Simulation summary

At the r2SCAN+rVV10 level, Na<sub>2</sub>KBN<sub>2</sub> (I4/mmm) shows a calculated E<sub>g</sub> (direct) of 2.84 eV.
According to r2SCAN+rVV10, TaFeKN<sub>3</sub> (Cc) has an average volume per atom of 15.0 Å^3/atom.
At the DFT-r2SCAN level, FeCu<sub>2</sub>S<sub>2</sub>Cl (I-4m2) shows an average volume per atom of 18.6 Å^3/atom.
According to DFT-HSE06, NaK<sub>2</sub>N (Fm-3m) has a calculated energy gap of 0.14 eV.
According to DFT-PBE, BeZn<sub>2</sub>O<sub>3</sub> (Cmc2<sub>1</sub>) has an average volume per atom of 10.2 Å^3/atom.
At the DFT-r2SCAN level, Ti5Al2C3 (R-3m) shows a magnetic moment of 0.00 μ_B/atom.
According to r2SCAN+U+V (U and V by linear response), MnFrF<sub>3</sub> (P6<sub>3</sub>/mmc) (element: Mn) has a largest atomic magnetic moment from r²SCAN+U+V of 4.27 μB.
At the r2SCAN+rVV10 level, Al<sub>2</sub>Mg<sub>2</sub>Te<sub>2</sub>S<sub>3</sub> (C2) shows an average volume per atom of 26.2 Å^3/atom.
At the DFT-r2SCAN level, TlCd<sub>2</sub>PtPd<sub>6</sub> (Cmmm) (treated as non-magnetic) shows a ΔH<sub>f</sub> of -0.27 eV atom⁻¹.
In experiments on Cu3SbS4 (I-42m), the formation enthalpy is -248 kJ/mol (powder, 298 K, EMF). At the HSEsol level, famatinite (Cu<sub>3</sub>SbS<sub>4</sub>) shows a ΔH<sub>f</sub> of -0.34 eV atom⁻¹.
According to DFT-HSE06, Rb2K4SbP (R-3m) has a calculated energy gap of 1.60 eV.
According to DFT-HSE06, PaCs<sub>3</sub>O<sub>4</sub> (I-4m2) has a calculated E<sub>g</sub> (direct) of 2.87 eV.
According to HSE06+D3, CsAuO2 (Cmcm) has a ΔH<sub>f</sub> of -0.72 eV atom⁻¹.
According to DFT-PBE, κ-AlFe<sub>3</sub>C has a highest magnetic moment on any atom of 1.02 μB, a μ<sub>0M</sub> of 0.68 T, an abs((N_↑ − N_↓)/(N_↑ + N_↓)) at E<sub>F</sub> of 79 % and an energetic preference for ferromagnetism over the lowest-lying alternative ordering of 13 meV per magnetic atom.
At the DFT-r2SCAN level, rhombohedral ZrPbO<sub>3</sub> (R3c) shows a magnetic moment of 0.00 μ_B/atom.
At the r2SCAN+U level, Fe2CrO3F3 (P-3) (remark: the magnetic order is undecided) shows a highest magnetic moment on any atom of 4.02 μB, a μ<sub>0M</sub> of 0.34 T and an energetic preference for ferromagnetism over the lowest-lying alternative ordering of -136 meV per magnetic atom.
Experimentally, Fe3C (Pnma) has a formation enthalpy of 25.1 kJ/mol (298 K). According to DFT-r2SCAN, Fe<sub>3</sub>C (P6<sub>3</sub>22) has a ΔH<sub>f</sub> of 0.15 eV atom⁻¹.
At the r2SCAN+U+rVV10 level, VCsBr<sub>3</sub> (P6<sub>3</sub>/mmc) shows a density ρ of 4.54 g/cm3 and an E<sub>hull</sub> (compound itself excluded from the hull) of -68 meV atom⁻¹.
According to DFT-r2SCAN, PdNiFe<sub>2</sub> (P4/mmm) has a magnetic moment of 1.75 μ_B/atom.
According to DFT-r2SCAN, CrMnFe4As2 (Amm2) has a ΔH<sub>f</sub> of -0.17 eV atom⁻¹.
At the r2SCAN+rVV10 level, Al<sub>2</sub>RaTe<sub>4</sub> (I422) shows a calculated energy gap of 1.99 eV.
According to DFT-r2SCAN, cubic K<sub>2</sub>TeCl<sub>6</sub> has a ΔH<sub>f</sub> of -1.44 eV atom⁻¹.
At the DFT-r2SCAN level, CsAsO3 (Pbcm) shows an average volume per atom of 19.3 Å^3/atom.
According to DFT-r2SCAN, Ga<sub>4</sub>Au<sub>4</sub>Ba (P4/nbm) has a ΔH<sub>f</sub> of -0.47 eV atom⁻¹.
According to DD-r2SCANH with spin-orbit coupling, HfZrO4 (Pm) has a calculated energy gap of 5.95 eV.
At the DFT-PBE level, BePt (P2<sub>1</sub>3) shows a density ρ of 14.12 g/cm3, a cohesive energy (E<sub>coh</sub>) of 5.26 eV atom⁻¹ and a density of states at the Fermi level of 0.31 per eV per atom.
According to r2SCAN+rVV10, K2HgBr4 (Pbam) has a modulus of rigidity of 9 GPa and a Young's modulus of 22 GPa.
According to DFT-PBE, GdEuO<sub>2</sub>Br (C2/m) has a magnetic moment of 0.00 μ_B/atom.
At the DFT-r2SCAN level, CeNi2 (Fd-3m) shows a density ρ of 9.47 g/cm3, an E<sub>hull</sub> (compound itself excluded from the hull) of 35 meV atom⁻¹, a cohesive energy (E<sub>coh</sub>) of 4.74 eV atom⁻¹ and a density of states at the Fermi level of 1.44 per eV per atom.
According to DFT-r2SCAN, Os<sub>2</sub>SiO<sub>12</sub>P<sub>2</sub> (C2/c) has a density ρ of 4.73 g/cm3, an E<sub>hull</sub> (compound itself excluded from the hull) of 66 meV atom⁻¹ and a cohesive energy (E<sub>coh</sub>) of 5.50 eV atom⁻¹.
According to DFT-r2SCAN, Hf<sub>2</sub>S (P6<sub>3</sub>/mmc) has a magnetic moment of 0.00 μ_B/atom.
According to DFT-PBE, Mn<sub>3</sub>GeN (Cmcm) has an average volume per atom of 11.7 Å^3/atom.